Calculations on RbBr5 (space group P6_3/mmc) with r²SCAN yield an electronic dielectric permittivity εel (r2SCAN meta-GGA) of 6.40.
With r²SCAN, we obtain for cesium tetraiodogallate (CsGaI4) (space group I-4) an electronic dielectric permittivity εel (r2SCAN meta-GGA) of 3.72.
With r²SCAN, we obtain for CsSnCO3F (space group P-6m2) an electronic dielectric permittivity εel (r2SCAN meta-GGA) of 3.56.
Calculations on TiHfLi4N4 (space group P2/m) with r²SCAN yield an electronic dielectric permittivity εel (r2SCAN meta-GGA) of 7.70.
Calculations on LuBaLiS3 (space group C2/m) with r²SCAN yield an electronic dielectric permittivity εel (r2SCAN meta-GGA) of 5.11.
Calculations on NaTaKr2F6 (space group Fm-3m) with r²SCAN yield an electronic dielectric permittivity εel (r2SCAN meta-GGA) of 2.15.
With r²SCAN, we obtain for thallium tantalum selenide (Tl3TaSe4) (space group I-43m) an electronic dielectric permittivity εel (r2SCAN meta-GGA) of 7.25.
With r²SCAN, we obtain for InBr (space group Cmcm) an electronic dielectric permittivity εel (r2SCAN meta-GGA) of 7.64. When it is measured, the electronic permittivity is 6.5.
With r²SCAN, we obtain for rubidium dihydrogen phosphite (RbH2PO3) (space group P1) an electronic dielectric permittivity εel (r2SCAN meta-GGA) of 2.18.
Calculations on aluminum orthotantalate (AlTaO4) (space group I4_1md) with r²SCAN yield an electronic dielectric permittivity εel (r2SCAN meta-GGA) of 4.31.
With r²SCAN, we obtain for NbTaBaO6 (space group Pmc2_1) an electronic dielectric permittivity εel (r2SCAN meta-GGA) of 4.69.
With r²SCAN, we obtain for Ba2InSbO6 (space group Fm-3m) an electronic dielectric permittivity εel (r2SCAN meta-GGA) of 4.26.
With r²SCAN, we obtain for K2UO4 (space group I4/mmm) an electronic dielectric permittivity εel (r2SCAN meta-GGA) of 3.56.
Calculations on NbGaSr2O6 (space group I4/m) with r²SCAN yield an electronic dielectric permittivity εel (r2SCAN meta-GGA) of 4.39.
Calculations on TlYC2O6 (space group R-3) with r²SCAN yield an electronic dielectric permittivity εel (r2SCAN meta-GGA) of 3.05.
With r²SCAN, we obtain for epsilon-indium(II) selenide an electronic dielectric permittivity εel (r2SCAN meta-GGA) of 7.23. Experimentally, InSe (layered, R3m) has an electronic permittivity of 7 (along c, reflectivity).
With r²SCAN, we obtain for pyrargyrite (silver orthothioantimonite) (space group R3c) an electronic dielectric permittivity εel (r2SCAN meta-GGA) of 7.92.
Calculations on Li2NaSb (space group I-4m2) with r²SCAN yield an electronic dielectric permittivity εel (r2SCAN meta-GGA) of 8.11.
Calculations on MgCsP (space group P4/nmm) with r²SCAN yield an electronic dielectric permittivity εel (r2SCAN meta-GGA) of 5.89.
With r²SCAN, we obtain for CdLiNaO2 (space group I2_12_12_1) an electronic dielectric permittivity εel (r2SCAN meta-GGA) of 3.85.
Calculations on Cs2GeBr2F4 (space group I4/mmm) with r²SCAN yield an electronic dielectric permittivity εel (r2SCAN meta-GGA) of 2.61.
With r²SCAN, we obtain for KAcPo2 (space group P-3m1) an electronic dielectric permittivity εel (r2SCAN meta-GGA) of 5.93.
Calculations on RaLiF3 (space group Pm-3m) with r²SCAN yield an electronic dielectric permittivity εel (r2SCAN meta-GGA) of 2.54.
With r²SCAN, we obtain for iodine dioxide fluoride (IO2F) (space group C2) an electronic dielectric permittivity εel (r2SCAN meta-GGA) of 3.55.